La2C2As4ClF (Pm), at 2 GPa
functional: r2SCAN
remark: doubtful: the cell's symmetry or starting geometry may have kept it from a lower structure
mass per unit volume: 5.347 g/cc
mean nearest-neighbor separation: 2.130 Å
minimum first-shell distance around F: 2.438 Å
distance from F to its farthest first-shell neighbor: 2.522 Å
volume change: -18.94 %

Ti2CrSi6 (C222), in the unit cell of V2CrSi6
functional: BEEF-vdW
average DOS within approximately ±0.2 eV of the Fermi level: 0.343 states/eV per atom

Cr2Pt9Cu (P4/mmm)
functional: PBEsol
net spin moment: 0.39 μB per atom

Ti12HfIn3 (Imm2)
functional: r2SCAN
average DOS within approximately ±0.4 eV of the Fermi level: 1.088 states/eV per atom

ZnIn4P4Se (R3m), under biaxial strain of +1.6% in the (0001) plane
functional: HSE06
remark: doubtful: the k-mesh, or the interpolation on it, may be too coarse
calculated direct band gap: 1.289 eV

Mn6ZnSn (P-6m2)
functional: BEEF-vdW
remark: not the ground state; doubtful: it includes the strain energy of another functional's geometry
enthalpy of formation: 0.23 eV per atom

Zr3S5Se (R3)
functional: r2SCAN+rVV10
enthalpy of formation: -1.81 eV per atom

PbBi2O6 (P-31m), at 7.5 GPa
functional: PBEsol
unit cell dimension a: 5.579 Å
unit cell dimension c: 4.887 Å
mass per unit volume: 9.092 g/cc
mean nearest-neighbor separation: 2.147 Å
average distance from the Bi site to its 6 nearest neighbors: 2.112 Å

InBiTe2 (C2/c)
functional: MACE-MPA-0 (machine-learned potential)
softest optical mode frequency at q = 0 (negative if unstable): -70.04 cm-1

C14H4S12 (P-1), +1% uniaxial strain parallel to [010]
functional: HSE06+D3
mean atomic volume: 16.3 Å³/atom
experiment: unstrained C14H4S12 (P-1): volume = 15.67 Å³/atom (292 K, diffraction)

ZnTiF6 (zinc hexafluorotitanate) (P-31c)
functional: LDA
harmonic mean of the directional hole effective masses: 3.323 m_e
Hill-averaged shear modulus G_H: 36.50 GPa
Young's modulus (Voigt–Reuss–Hill average): 94.92 GPa
c11: 112.5 GPa
c12: 53.69 GPa

ErTi2Ga4 (I4/mmm)
functional: MACE-MPA-0 (machine-learned potential)
enthalpy of formation: -0.54 eV per atom

CaCoS2O8 (C2/m), -1% uniaxial strain parallel to [100]
functional: r2SCAN
largest single-site spin moment (m_max): 2.728 μB
E(ε) − E(0): 0.461 meV atom⁻¹
uniaxial stress (tension positive): -0.753 GPa

FeCoRuGe (P3m1), 33% unlike-species pairs, P3m1 ordering
functional: r2SCAN
mean atomic volume: 12.5 Å³/atom

Cd6S2SeTe3 (P3m1)
functional: r2SCAN
unit cell dimension a: 4.426 Å
unit cell dimension c: 21.76 Å
mass per unit volume: 5.399 g/cc
mean nearest-neighbor separation: 2.652 Å

ordered GaSe0.25S0.75 (Pm)
functional: BLYP
calculated bandgap: 1.46 eV

Si5Se6 (C2/m)
functional: HSE06
calculated bandgap: 0.00 eV

MgCdB4 (Pmma)
functional: PET-MAD-S 1.6 (machine-learned potential)
configurational energy (Pmmm ordering taken as zero): -0.324 meV atom⁻¹

Cu2HgSnS2Te2 (Fmm2)
functional: SCAN+rVV10
mean atomic volume: 25.0 Å³/atom

L12 Pt3Sn, -2% uniaxial strain parallel to [111]
functional: revTPSS
mean atomic volume: 15.9 Å³/atom
experiment: unstrained Pt3Sn (Pm-3m): volume = 16.00 Å³/atom (diffraction)

MgHfPtZn (P4_2/mmc), under biaxial strain of +3.6% in the (001) plane
functional: r2SCAN
unit cell dimension a: 4.717 Å
unit cell dimension c: 6.236 Å
mass per unit volume: 11.09 g/cc
mean nearest-neighbor separation: 2.827 Å
minimum first-shell distance around Zn: 2.827 Å
distance from Zn to its farthest first-shell neighbor: 2.827 Å

Ge2Se5 (C2/m)
functional: PET-OMat-S (machine-learned potential)
Hill-averaged shear modulus G_H: 9.37 GPa
Young's modulus (Voigt–Reuss–Hill average): 23.33 GPa
isotropic Poisson ratio (VRH): 0.245
polycrystalline longitudinal sound velocity: 2.444 km/s
transverse acoustic velocity v_T in polycrystalline form: 1.420 km/s
Θ_D (elastic): 155.3 K

Hf5Mo4Fe (P4/mmm)
functional: PBEsol
average DOS within approximately ±0.2 eV of the Fermi level: 1.354 states/eV per atom

AuScO2 (R-3m)
functional: r2SCAN
mean atomic volume: 13.8 Å³/atom